First-principles data

Calculations on KAg2YCl6 (R-3) with r2SCANh+SOC yield a calculated band gap of 4.58 eV.
With r2SCAN+SOC, we obtain for Pd4InGaAl4 (C2/m) a density of states within about 0.2 eV of the Fermi level of 0.239 states/eV per atom.
With r²SCAN, we obtain for Sr2Cr3As2O2 (I-4m2) a net magnetic moment of 0.36 μB/atom.
With PET-MAD-S 1.6+D3(BJ) (machine-learned potential), we obtain for BSiPN4 (R3) (remark: without LO-TO splitting) a highest zone-center phonon frequency of 1397 cm-1.
Calculations on Al2RuPd (Fm-3m) with optB88-vdW yield a lowest optical phonon at the zone centre (negative if imaginary) of 170.5 cm⁻¹.
With r²SCAN, we obtain for MgLa2TiO6 (P21/c) a volume of 12.2 Å³/atom. Experimentally, it has a volume of 12.10 Å³/atom (diffraction).
Calculations on FeCo2Mg4 (I4/mmm) (in the FeCo2Al4 lattice) with GGA-PBEsol (remark: without LO-TO splitting) yield a highest zone-center phonon frequency of 482 cm-1.
With HSE, we obtain for CaMg3H4N4 (P2) (remark: without LO-TO splitting) a highest zone-center phonon frequency of 3320 cm-1.
With r²SCAN, we obtain for SiGe7 (I-42m) a lowest optical phonon at the zone centre (negative if imaginary) of 87.86 cm⁻¹, a mean lattice thermal conductivity at 300 K of 45.38 W/(m K), a lattice thermal conductivity across the c axis at 300 K of 46.02 W/(m K), a lattice thermal conductivity along the c axis at 300 K of 44.10 W/(m K) and a mean lattice thermal conductivity at 300 K with a single isotope of each element of 51.23 W/(m K).
With GGA-PBEsol, we obtain for LiNbO3-type ZnSnO3 (R3c) (+2.25% uniaxial strain along [0001], other dimensions held) an energy relative to the unstrained cell of 4.355 meV/atom and a uniaxial stress, positive in tension of 5.449 GPa.
With SevenNet-l3i5 (machine-learned potential), we obtain for PbSnS3 (C2/m) (in the BaSnS3 lattice) a lowest optical phonon at the zone centre (negative if imaginary) of -47.74 cm⁻¹.
With DFT-LDA, we obtain for ZnYScAl (F-43m) a volume of 19.8 Å³/atom.
With GGA-PBEsol, we obtain for YAs2P (Pm) a formation energy of -0.78 eV/atom.
With HSE03, we obtain for Cu2ZnSnSe3S (Cm) a calculated smallest direct gap of 0.611 eV. In the lab, Cu2ZnSn(S0.25Se0.75)4 (alloy, kesterite, I-4) shows an optical gap of 1.1 eV (film, solar cell absorber, S/(S+Se) ratio by EDS, external quantum efficiency).
Calculations on As2SiO5 (Cmc2_1) with MACE-MPA-0 (machine-learned potential) (remark: doubtful: it relaxed to a cell whose proportions differ from the given one's by over 8%) yield a volume of 15.4 Å³/atom.
With r²SCAN, we obtain for HfPt2Cu (P4/mmm) a density of states within about 0.2 eV of the Fermi level of 0.572 states/eV per atom, a mean Fermi velocity of 3.837 10⁵ m/s, a Drude plasma energy (mean over directions) of 4.366 eV, a Drude plasma energy (in the basal plane) of 3.305 eV, a Drude plasma energy (along c) of 5.944 eV and a resistivity times mean free path, ρλ (mean over directions) of 12.41 10⁻¹⁶ Ω m².